DFT results

According to LDA, ScGaN2 (P3m1) (at 1.5 GPa) has a volume of 12.4 Å³/atom.

According to GGA-PBEsol, Bi2CaO6Si (R3) has a volume of 12.6 Å³/atom.

According to r²SCAN, CdHgPb2Sn4Te8 (Fmmm) has a volume of 31.9 Å³/atom.

At the MACE-MPA-0 (machine-learned potential) level, Al2Ba2O5 (P4/mmm) (external pressure of 20 GPa) shows a volume of 12.2 Å³/atom.

At the PBEsol+D3 level, Al2Na2S3Se (C2) shows a volume of 21.9 Å³/atom.

According to r²SCAN, La2IrO5 (I4/m) has a volume of 14.8 Å³/atom.

According to BEEF-vdW, C3H6NSb (C2/c) has a volume of 13.6 Å³/atom. Experimentally, it has a volume of 12.48 Å³/atom (173 K, diffraction).

At the rSCAN level, L10 CoPt ((001) biaxial strain, ε = +4.5%) shows a volume of 13.9 Å³/atom. When unstrained CoPt (P4/mmm) is measured, the volume is 13.34 Å³/atom (diffraction).

At the PET-MAD-S 1.6+D3(BJ) (machine-learned potential) level, AsLaSeSr (R3m) shows a volume of 29.9 Å³/atom.

According to GGA-PBEsol, InScN2 (P3m1) has a volume of 13.9 Å³/atom.

At the GGA-PBEsol level, Fe3Mn3Ni4Pt2 (P2/m) shows a volume of 12.2 Å³/atom.

At the r²SCAN level, Mg2Mn2S3Se (R3m) (remark: not the ground state) shows a volume of 23.2 Å³/atom.

At the EAM (force field) level, Ti2Ni3Cu3 (R32) shows a volume of 13.2 Å³/atom.

At the GGA-PBEsol level, As2Ca2Cl2OTi2 (I4/mmm) ((001) biaxial strain, ε = -0.75%) shows a volume of 18.4 Å³/atom.

At the PET-OMat-S (machine-learned potential) level, Cu2Si2U (I4/mmm) shows a volume of 15.6 Å³/atom. When Cu2Si2U (I4/mmm) is measured, the volume is 15.75 Å³/atom (diffraction).

According to HSE06, Be3Cd3SeTe5 (P3m1) has a volume of 27.5 Å³/atom.